{"compound": "monoclinic CuF2", "measured": "ordered moment 0.75 μB (for Cu, at 1.9 K, by neutron diffraction, on a powder)", "method": "r2SCAN+U", "spin moment per Cu atom [μB]": 0.80}